1. InI (space group Cmcm): rev-vdW-DF2 lattice parameter along the a axis 4.790 Å, b-axis lattice constant 12.781 Å, c 4.833 Å [measured: a = 4.763, b = 12.781, c = 4.909 Å (diffraction, on the paper's own axes)]